Ba4TiTa3O12 (P4/mmm) by r2SCAN → G 104 GPa, Young's modulus 261 GPa
MgZn4Te5(01-11) (P3m1, trigonal) by r2SCAN+rVV10 → surface energy σ 0.46 J m-2
Li2BC (P-6m2, hexagonal), spin-orbit: if heavy by phonons alone in r2SCAN, at 300 K → resistivity due to electron-phonon scattering at 300 K 9.64 μΩ·cm, electronic mean free path ℓ at T = 300 K from r²SCAN, with any spin–orbit coupling correction included 20.9 nm
lithium niobite (LiNbO2) by r2SCAN → LTC in the direction of easiest heat flow at 300 K from the phonon Boltzmann equation at the r2SCAN level 27.82 W m-1 K-1
LiBa2InTe3 (P3m1) by DD-r2SCANH with spin-orbit coupling → computed E_g 2.19 eV
Bi3Co3O11 (Pn-3), gap: HSE06, wavelength: 248, period: 100, width: 30, height: 150 by r2SCAN, with independent particles → film n at 248 nm 2.17, imaginary part of the film's refractive index at 248 nm 1.49
MoF3 (P6322, hexagonal) by r2SCAN+U → magnetization M 0.00 μ_B/atom
PbVO3 (P21/m, monoclinic) by HSE06, on the structure from r2SCAN+U → ε_∞ (HSE06) 4.87
Sb4Se3 (R-3m, rhombohedral) by rev-vdW-DF2 → volume 28.4 Å^3/atom
Rb3Ag(100) (P21/m, monoclinic) by r2SCAN → work function Φ 1.97 eV
keatite SiO2 by HSE06 → computed E_g 7.57 eV; vs experiment: SiO2 (phase not stated): band gap = 9.0 eV (indirect)
HfSiTe (P4/nmm) by r2SCAN → volume 23.0 Å^3/atom; vs experiment: volume = 21.84 Å³/atom (diffraction)
GeSiSe3 (C2/m, monoclinic) by DD-r2SCANH with spin-orbit coupling → minimum direct energy gap less the fundamental gap with the dielectric-dependent hybrid DD-r²SCANH 0.03 eV
TlPb6Bi3 (R-3m, rhombohedral) by r2SCAN+rVV10 → current spin polarisation (positive for majority spin) 0.00 %, rms Fermi velocity 9.84 10⁵ m/s, smallest principal plasma frequency 4.39 eV, ρλ 11.5 10⁻¹⁶ Ω m², ρ × λ (best axis) 9.2 10⁻¹⁶ Ω m², ρ_0λ along the worst transport axis 23.8 10⁻¹⁶ Ω m²
W2MoB3 (Cmcm, orthorhombic) by vdW-DF-cx → volume 10.3 Å^3/atom
Ba2BiAlTe3Se2 (P21/c, monoclinic) by r2SCAN with the gap of HSE06, with independent particles → imaginary part of the film's refractive index at 248 nm 1.74, film n at 248 nm 2.80